[r2SCAN] LaYCu4 (Immm) (remark: metallic, and in good metals electrons carry most of the heat): bulk-to-shear modulus ratio = 4.14, longitudinal sound velocity = 3.91 km s⁻¹, shear wave velocity = 1.67 km s⁻¹, mean sound speed = 1.89 km s⁻¹, ΘD = 209 K, minimal lattice thermal conductivity (k_min) = 0.56 W/(m·K)
[r2SCAN] orthorhombic Zn₇Cu₅Sr (Imm2): 44 component of the elastic stiffness tensor in Voigt notation = 14.7 GPa, 55 component of the elastic stiffness tensor in Voigt notation = 2.7 GPa, 66 component of the elastic stiffness tensor in Voigt notation = 7.2 GPa
[r2SCAN] SnIrO4 (Cmmm): 11 component of the elastic stiffness tensor in Voigt notation = 413 GPa, 12 component of the elastic stiffness tensor in Voigt notation = 27.2 GPa, 13 component of the elastic stiffness tensor in Voigt notation = 170 GPa, 22 component of the elastic stiffness tensor in Voigt notation = 513 GPa, 23 component of the elastic stiffness tensor in Voigt notation = 167 GPa, 33 component of the elastic stiffness tensor in Voigt notation = 544 GPa
[r2SCAN] orthorhombic Ga₄IrNiY₂ (Amm2): number of electrons in occupied 4d states per Y atom = 2.1, mean energy of the filled yttrium 4d states measured from the Fermi level = -2.55 eV, number of electrons in occupied 3d states per Ni atom = 8.8, mean energy of the filled nickel 3d states measured from the Fermi level = -1.84 eV, number of electrons in occupied 5d states per Ir atom = 8.0, mean energy of the filled iridium 5d states measured from the Fermi level = -2.78 eV
[r2SCAN] cubic ordered In₀.₂₅Al₀.₇₅P (P-43m): bulk-to-shear modulus ratio = 1.83, longitudinal sound velocity = 6.92 km s⁻¹, shear wave velocity = 3.89 km s⁻¹, mean sound speed = 4.33 km s⁻¹, ΘD = 462 K, minimal lattice thermal conductivity (k_min) = 1.1 W/(m·K)
[r2SCAN] C8H10O5 (P21): bandgap (r2SCAN, SOC not included) = 3.88 eV
[r2SCAN] triclinic Be₈Na₅KO₁₁ (P-1): formation enthalpy = -2.44 eV per atom
[r2SCAN] rhombohedral Re₂Sr₃O₉ (R-3m): L* = 30, redness (a*) = -7, CIELAB yellow-blue coordinate b* = -22, C* (CIELAB color) = 23
[r2SCAN] orthorhombic Ru₃Mo (Imm2): wavelength at the reflectance minimum = 740 nm, reflectivity at the bottom of the spectral dip = 66 %
[r2SCAN+rVV10] monoclinic SmNdRb₂S₄ (P2/m) (remark: 4f levels left out): calculated band gap Eg = 2.53 eV
[r2SCAN] tetragonal PtNi (I4/mmm): PDOS(EF) of nickel 3d orbitals per eV per atom of Ni = 0.93, PDOS(EF) of platinum 5d orbitals per eV per atom of Pt = 0.59
[r2SCAN] orthorhombic RuNbSi (Pnma): ε2 at 0.5 eV excluding the intraband (Drude) term = 37, ε2 at 0.75 eV excluding the intraband (Drude) term = 32, ε2 at 1 eV excluding the intraband (Drude) term = 38, ε2 at 1.25 eV excluding the intraband (Drude) term = 37, ε2 at 1.5 eV excluding the intraband (Drude) term = 30, ε2 at 2 eV excluding the intraband (Drude) term = 26
[HSE06] triclinic C₂₄H₂₄CuN₆O₁₄S₂ (P-1): calculated minimum direct energy gap = 3.44 eV
[r2SCAN] tetragonal Cr₂Na₂As₂H (I4/mmm): V/N = 16.6 Å³ per atom
[r2SCAN] rhombohedral BaMgC₂O₆ (R-3): calculated logarithmic volume derivative of the minimum direct bandgap = 1.40 eV, bulk modulus of elasticity = 66.7 GPa [experiment: BaMgC2O6 (R-3c): bulk modulus 66.2 GPa (single crystal, single-crystal X-ray diffraction in a diamond-anvil cell)]
[r2SCAN] tetragonal GaY₂Ge₂ (P4/mbm) (remark: metallic, and in good metals electrons carry most of the heat): bulk-to-shear modulus ratio = 3.01, longitudinal sound velocity = 4.21 km s⁻¹, shear wave velocity = 2.02 km s⁻¹, mean sound speed = 2.27 km s⁻¹, ΘD = 243 K, minimal lattice thermal conductivity (k_min) = 0.59 W/(m·K)